First-principles data

At the r2SCAN meta-GGA level, Al₂B₄C₄Ta₃Ti₅ (P6₃/mmc) shows a shear modulus of 174 GPa and a Young's modulus of 415 GPa.

According to r2SCAN meta-GGA, Ag2BeSiS4 (I-4) has a shear modulus of 23 GPa and a Young's modulus of 63 GPa.

At the r2SCAN+rVV10 level, H₄MgO₈V₂ (C2) shows a shear modulus of 22 GPa and a Young's modulus of 58 GPa.

At the r2SCAN meta-GGA level, BaMn4FeGe3 (P4/mmm) shows a shear modulus of 42 GPa and a Young's modulus of 102 GPa.

At the r2SCAN meta-GGA level, Ge₃₁OSi₁₆Sn₁₅Tc (P1) shows a shear modulus of 45 GPa and a Young's modulus of 109 GPa.

At the r2SCAN meta-GGA level, CdPt₂Ti (Pmma) shows a shear modulus of 50 GPa and a Young's modulus of 135 GPa.

At the DFT-LDA level, N₄YZr₃ (Pm3̄m) shows a shear modulus of 169 GPa and a Young's modulus of 416 GPa.

According to r2SCAN meta-GGA, HfNa₈O₆ (R3̄) has a shear modulus of 37 GPa and a Young's modulus of 96 GPa.

At the r2SCAN+U level, FeGa3O6 (Ia-3) shows a shear modulus of 89 GPa and a Young's modulus of 234 GPa.

At the r2SCAN meta-GGA level, ZnHfSiO4F2 (Pna21) shows a shear modulus of 57 GPa and a Young's modulus of 144 GPa.

Experimentally, MgFe2O4 (alloy, Fd-3m) has a shear modulus of 80.1 GPa (ultrasonics at 300 MPa). At the r2SCAN meta-GGA level, magnesium ferrite (P2/c) shows a shear modulus of 82 GPa and a Young's modulus of 215 GPa.

According to r2SCAN+rVV10, BiKPt (Cmcm) has a shear modulus of 12 GPa and a Young's modulus of 32 GPa.

At the r2SCAN meta-GGA level, N₆ScTa₃ (C2/m) shows a shear modulus of 67 GPa and a Young's modulus of 179 GPa.

According to r2SCAN meta-GGA, ErGa₂Pt₃ (P6₃/mmc) has a shear modulus of 63 GPa and a Young's modulus of 168 GPa.

At the r2SCAN meta-GGA level, LuO₂Rb (R3̄m) shows a shear modulus of 58 GPa and a Young's modulus of 144 GPa.

According to r2SCAN meta-GGA, Na26YNb7O32 (P1) has a shear modulus of 34 GPa and a Young's modulus of 88 GPa.

At the r2SCAN meta-GGA level, Cu₄NbSi₂ (P4₂/mnm) shows a shear modulus of 76 GPa and a Young's modulus of 199 GPa.

According to r2SCAN meta-GGA, lanthanum chloromolybdate (Pc) has a shear modulus of 32 GPa and a Young's modulus of 83 GPa.

According to r2SCAN meta-GGA, I₄MgSn (P2₁/m) has a shear modulus of 6 GPa and a Young's modulus of 14 GPa.

At the r2SCAN+rVV10 level, GaInSe₃ (R3m) shows a shear modulus of 19 GPa and a Young's modulus of 49 GPa.

According to r2SCAN meta-GGA, Pd3PtSb4 (P2/m) has a shear modulus of 34 GPa and a Young's modulus of 93 GPa.

At the r2SCAN meta-GGA level, CN₃Ta₄ (P6₃/mmc) shows a shear modulus of 235 GPa and a Young's modulus of 574 GPa.

According to r2SCAN+rVV10, Ra(NO3)2 (Pa-3) has a shear modulus of 8 GPa and a Young's modulus of 22 GPa.

At the r2SCAN meta-GGA level, chromium vanadate (Cmmm) shows a shear modulus of 116 GPa and a Young's modulus of 302 GPa.

According to r2SCAN meta-GGA, As₃Co₄Ge (Pm) has a shear modulus of 96 GPa and a Young's modulus of 242 GPa.

According to r2SCAN+rVV10, InHf3S6 (Cm) has a shear modulus of 21 GPa and a Young's modulus of 51 GPa.

According to r2SCAN meta-GGA, Mo23Rh4Al3 (P4/nmm) has a shear modulus of 114 GPa and a Young's modulus of 298 GPa.

At the r2SCAN meta-GGA level, Na2Ta5N8 (P2/c) shows a shear modulus of 114 GPa and a Young's modulus of 280 GPa.

At the r2SCAN meta-GGA level, B₃HfO₁₆SiTa₃ (P4̄m2) shows a shear modulus of 150 GPa and a Young's modulus of 384 GPa.

At the r2SCAN+rVV10 level, GeIn₂N₄Zn (I4̄) shows a shear modulus of 73 GPa and a Young's modulus of 191 GPa.

At the r2SCAN+rVV10 level, CaHf₂O₆Sr (P4₂mc) shows a shear modulus of 99 GPa and a Young's modulus of 250 GPa.

At the r2SCAN+rVV10 level, Ba₄CsSn₄ (Pmmn) shows a shear modulus of 10 GPa and a Young's modulus of 22 GPa.